{"compound": "LaHfSbO6", "space_group": "P-31c", "method": "r2SCAN", "calculated energy gap [eV]": 4.4}
{"compound": "MnRb2I5", "space_group": "I4mm, tetragonal", "method": "HSE06", "calculated energy gap [eV]": 0.4}
{"compound": "GaPt4Sb", "space_group": "P4/mmm, tetragonal", "method": "HSE06", "calculated energy gap [eV]": 0.0}
{"compound": "PuBaRbCl6", "space_group": "P-31c, trigonal", "method": "HSE06", "calculated energy gap [eV]": 3.7}
{"compound": "C17H12O3S", "space_group": "P2_1, monoclinic", "method": "HSE06", "calculated energy gap [eV]": 1.8}
{"compound": "LaCsO2", "space_group": "R-3m, rhombohedral", "method": "HSE06", "calculated energy gap [eV]": 4.0}
{"compound": "U2AgRb2S6", "space_group": "C2/m, monoclinic", "method": "HSE06", "calculated energy gap [eV]": 0.5}
{"compound": "AuF2", "space_group": "I4/mcm, tetragonal", "method": "HSE06", "calculated energy gap [eV]": 1.9}
{"compound": "CrFeO3", "space_group": "R-3, rhombohedral", "method": "GW (G₀W₀@r²SCAN)", "calculated energy gap [eV]": 1.6, "experimental value": "CrFeO3 (alloy, R-3c): band gap = 1.67 eV (diffuse reflectance at room temperature)"}
{"compound": "WCl6", "space_group": "R-3", "method": "HSE06", "calculated energy gap [eV]": 2.6}
{"compound": "UPdCsS3", "space_group": "Cmcm, orthorhombic", "method": "HSE06", "calculated energy gap [eV]": 1.1}
{"compound": "CdCoAsO5H", "space_group": "Pnma, orthorhombic", "method": "HSE06", "calculated energy gap [eV]": 2.7}
{"compound": "BiSnGaTe", "space_group": "R3m, rhombohedral", "method": "HSE06", "calculated energy gap [eV]": 0.2}
{"compound": "α-Mg2P2O7", "method": "HSE06", "calculated energy gap [eV]": 7.3}
{"compound": "LaLi2NaBr6", "space_group": "R3, rhombohedral", "method": "HSE06", "calculated energy gap [eV]": 5.5}
{"compound": "RuSbAs", "space_group": "Pmn2_1, orthorhombic", "method": "GW (G₀W₀@r²SCAN)", "calculated energy gap [eV]": 0.6}